Computed values

Formula & Space group & System & observed & Method & Remark & Result \\
\hline
Al1 Ga1 O3 & Cm, #8 & +1% biaxial strain in the (001) plane & - & PET-OMAD-S+D3(BJ) (machine-learned potential) & - & energy relative to the unstrained cell 2.205 meV/atom; mean in-plane stress, positive in tension 3.539 GPa \\
Mn$_{2}$As (dimanganese arsenide) & P4/nmm, #129 & - & - & PBEsol & - & calculated band gap 0.00 eV \\
Co1 Mo1 Si1 & F$\bar{4}$3m, #216 & - & - & SevenNet-0 (machine-learned potential) & - & shear modulus (Hill average) 24.65 GPa; Young's modulus (Hill average) 70.79 GPa; elastic constant C11 243.2 GPa; elastic constant C12 153.6 GPa; elastic constant C44 16.14 GPa; Poisson's ratio (Hill average) 0.436 \\
C2 Hf1 W1 & R$\bar{3}$m, #166 & +2% uniaxial strain along [1-100] & - & PBE & - & density of states within about 0.2 eV of the Fermi level 0.291 states/eV per atom; mean Fermi velocity 5.924 10⁵ m/s; energy relative to the unstrained cell 6.551 meV/atom; uniaxial stress, positive in tension 9.223 GPa \\
Pt1 S4 V1 & P2/m, #10 & - & - & LDA & - & density of states within about 0.2 eV of the Fermi level 0.433 states/eV per atom; spin polarisation near the Fermi level 72.47 %; largest spin moment on one atom 1.044 μB \\
Ba1 Cl1 F1 & P4/nmm, #129 & - & - & PBEsol & without LO-TO splitting & highest zone-center phonon 283 cm⁻¹ \\
Nb1 O10 Ta3 & Pm, #6 & at 15 GPa & - & PBEsol & - & hole mass (harmonic mean over directions) 1.884 m_e \\
CdZnSnO4 & Pmma & - & - & SevenNet-l3i5 (machine-learned potential) & without LO-TO splitting & highest zone-center phonon 634 cm⁻¹ \\
Ca2 O6 Ti1 Zr1 & P4/mmm, #123 & at 9 GPa & - & PBE & - & change in volume -4.889 % \\
B4 magnesium oxide & - & - & MgO (Fm-3m): volume 9.35 Å³/atom (300 K, diffraction) & MACE-MPA-0 (machine-learned potential) & - & volume 12.1 Å³ per atom \\
α-cristobalite germanium dioxide & P4$_{1}$2$_{1}$2, #92 & - & - & PBEsol & - & elastic constant C33 40.61 GPa; elastic constant C44 43.15 GPa \\
Fe1 Mn1 Pd1 & Cm, #8 & on the lattice of MnFeNi & - & PBE & - & mean distance to the nearest neighbour 2.376 Å; mean distance from the Pd site to its 12 nearest neighbours 2.541 Å \\